Calculations on trigonal MoSe2TaTe2 (No. 156) ((0001)-plane biaxial strain: +0.8%) with HSE06 hybrid DFT yield a calculated bandgap of 0.00 eV.
Calculations on LuScSe2O6F2 (Pm) with DSH yield a calculated bandgap of 7.11 eV.
Calculations on trigonal CdCl6KSb (No. 149) ((0001)-plane biaxial strain: -3%) with optPBE-vdW yield a calculated bandgap of 3.42 eV.
With HSE06 hybrid DFT, we obtain for ScRhNiHg (F-43m) a calculated bandgap of 0.00 eV.
With SCAN0, we obtain for rhombohedral KSbSe2 (No. 166) a calculated bandgap of 2.00 eV.
Experiment gives BTi (Pnma) a band gap of 0 eV (a metal, no gap). With r2SCAN+SOC, we obtain for monoclinic BTi (No. 11) a calculated bandgap of 0.00 eV.
With HSE06 hybrid DFT, we obtain for BeZnGe2As4 (I-42m) a calculated bandgap of 0.46 eV.
With HISS+SOC, we obtain for tetragonal GeMo2Si7W2 (No. 107) (at 1.5 gigapascals) a calculated bandgap of 0.00 eV.
Calculations on orthorhombic Cu3Mo (No. 25) with mBEEF yield a calculated bandgap of 0.00 eV.
With DFT (PBEsol), we obtain for tetragonal As3GaHf2 (No. 115) a calculated bandgap of 0.00 eV.
With r2SCAN meta-GGA, we obtain for rhombohedral CGaHf2 (No. 160) a calculated bandgap of 0.00 eV.
With r2SCAN meta-GGA, we obtain for trigonal O3Rb2Te (No. 150) a calculated bandgap of 3.89 eV.
Measurements on CuFSeSr (P4/nmm) find a band gap of 2.8 eV (film, UV-vis-NIR optical transmission). With r2SCAN meta-GGA, we obtain for tetragonal CuFSeSr (No. 129) (uniaxial strain ∥ [110]: +2%) a calculated bandgap of 1.73 eV.
With HSE12s, we obtain for tetragonal HgSc8ZnZr2 (No. 139) (uniaxial strain ∥ [110]: -2%) a calculated bandgap of 0.00 eV.
With HSE12s, we obtain for tetragonal CaCuNiSi2 (No. 119) a calculated bandgap of 0.00 eV.
Calculations on tetragonal PdRhSc2 (No. 123) with r2SCAN-L yield a calculated bandgap of 0.00 eV.
Calculations on Ga3AlPSb3 (Cm) (+2% biaxial strain in the (010) plane) with r2SCAN+D4 yield a calculated bandgap of 0.27 eV.
Calculations on tetragonal BHfNaO4 (No. 82) with HISS yield a calculated bandgap of 6.69 eV.
Calculations on tetragonal Lu4NbSi4V3 (No. 121) with PBEsol+DMFT yield a calculated bandgap of 0.00 eV.
With HSE06 hybrid DFT, we obtain for orthorhombic La2NiPtZn4 (No. 38) (constrained to the La2PtAuZn4 lattice) a calculated bandgap of 0.00 eV.
Calculations on cubic FeHfInIr (No. 216) (under biaxial strain of +2.4% in the (110) plane, other dimensions fixed) with HSE06 hybrid DFT (remark: doubtful) yield a calculated bandgap of 0.65 eV.
Calculations on Y2MoAl3 (R-3m) (on the lattice of Sc2MoAl3) with HSEsol+SOC yield a calculated bandgap of 0.00 eV.
In experiments on unstrained NTi (phase not stated), the band gap is 0 eV (metallic, no gap). Calculations on hexagonal NTi (No. 187) (constrained to the MoN lattice) with r2SCAN meta-GGA yield a calculated bandgap of 0.00 eV.
With HSE06 hybrid DFT, we obtain for In2Al2As3Sb (R3m) a calculated bandgap of 0.23 eV.